Simulation summary

* MgZn3O4 (P3m1), +2% uniaxial strain along [0001]: GGA-PBEsol volume 11.9 Å³/atom
* RbPbI3 (Pm-3m), at 2 GPa: GGA-PBE volume 46.4 Å³/atom
* monoclinic La₂YLuO₆ (P2₁/c), +1% isotropic strain within the (001) plane: GGA-PBE volume 15.2 Å³/atom
* trigonal SnPt₂S₃Se₃ (P3m1), uniaxially strained by -0.75% along [112̄0]: rev-vdW-DF2 volume 21.0 Å³/atom
* cubic antiperovskite Na₃OCl, -1% isotropic strain within the (001) plane: GGA-PBE volume 18.7 Å³/atom; vs experimental value: unstrained Na3OCl (Pm-3m): volume = 18.18 Å³/atom (diffraction)
* hexagonal hafnium diselenide (P6₃/mmc): rev-vdW-DF2 volume 24.9 Å³/atom
* rhombohedral antimony sulfide (R3̄m): r2SCAN+D4 volume 24.4 Å³/atom; vs experimental value: Sb2S3 (Pnma): volume = 24.25 Å³/atom (173 K, diffraction)
* tetragonal CoAl₂ (I4/mmm): GGA-PBE volume 12.9 Å³/atom
* orthorhombic MoIrSiGe (Pmm2), at 6 gigapascals: r²SCAN volume 13.7 Å³/atom
* cubic Fe₅Co₃ (Im3̄m): CHGNet 0.3.0 (machine-learned potential) volume 11.5 Å³/atom
* karrooite (magnesium dititanate), +3% isotropic strain within the (001) plane: PET-MAD-S 1.6 (machine-learned potential) volume 11.8 Å³/atom; vs experimental value: unstrained MgTi2O5 (Cmcm): volume = 11.37 Å³/atom (diffraction)
* LuAlN2 (P4/mmm): GGA-PBEsol volume 11.1 Å³/atom
* MgCdZn2O4 (Amm2), -0.75% uniaxial strain along [010]: MACE-MPA-0+D3(BJ) (machine-learned potential) volume 13.7 Å³/atom
* fluorite-type Al₂Cu (Fm3̄m), +3% isotropic strain within the (001) plane: GGA-PBEsol volume 16.3 Å³/atom; vs experimental value: unstrained Al2Cu (I4/mcm): volume = 14.96 Å³/atom (diffraction)
* Nb2SSe2Te (P3m1), +1% biaxial strain in the (0001) plane: optB88-vdW volume 23.9 Å³/atom
* rhombohedral nickel orthotellurate (R3): GGA-PBEsol (remark: not the ground state) volume 10.2 Å³/atom; vs experimental value: volume = 10.37 Å³/atom (292 K, diffraction)
* tetragonal CeCu₂Ge₂ (I4/mmm): PET-OMat-S (machine-learned potential) volume 17.6 Å³/atom
* rhombohedral Ge₃Si₃N₈ (R3), -1.2% isotropic strain within the (0001) plane: GGA-PBEsol volume 10.4 Å³/atom
* TiFeO3 (R3c), at 5 GPa: PET-OMat-S (machine-learned potential) volume 10.5 Å³/atom; vs experimental value: TiFeO3 (R-3) at ambient pressure: volume = 10.53 Å³/atom (diffraction)
* monoclinic InGa₂N₃ (Cm), uniaxially strained by -3% along [010]: PW91 volume 13.1 Å³/atom
* hexagonal ScV₂N₂Cl (P6̄m2): SCAN volume 12.3 Å³/atom
* scheelite-type SrMoO4 (I41/a), +2% uniaxial strain along [001]: PET-MAD-S 1.6 (machine-learned potential) volume 14.7 Å³/atom; vs experimental value: unstrained SrMoO4 (I41/a): volume = 14.59 Å³/atom (diffraction)
* rhombohedral Si₅Ge₃Sn₂ (R3m): r²SCAN volume 23.6 Å³/atom
* trigonal CoCuSn₂ (P3̄m1): GGA-PBEsol volume 17.3 Å³/atom
* trigonal mercury(II) oxide (P3₂21), -1.5% isotropic strain within the (0001) plane: DFT-LDA volume 15.2 Å³/atom; vs experimental value: unstrained HgO (Imm2): volume = 16.13 Å³/atom (diffraction)
* PbSi4C5 (R3m), +1.2% biaxial strain in the (0001) plane: GGA-PBE volume 12.2 Å³/atom
* monoclinic Mg₇ZnO₈ (P2/m), at 1.5 gigapascals: PBE+D3(BJ) volume 9.4 Å³/atom
* KLiTaNbO6 (R3): GGA-PBEsol volume 12.4 Å³/atom
* rhombohedral PtNiCu₂ (R3̄m): GGA-PBEsol volume 12.3 Å³/atom
* fcc La (Fm-3m): PET-MAD-S 1.6 (machine-learned potential) volume 36.2 Å³/atom; vs experimental value: volume = 37.13 Å³/atom (diffraction)
* rhombohedral W₃Ag (R3̄m): EAM (force field) volume 16.6 Å³/atom
* Ruddlesden–Popper KLaTiO₄, at 7.5 gigapascals: TPSS volume 13.5 Å³/atom; vs experimental value: KLaTiO4 (P4/nmm) at ambient pressure: volume = 14.20 Å³/atom (298 K, diffraction)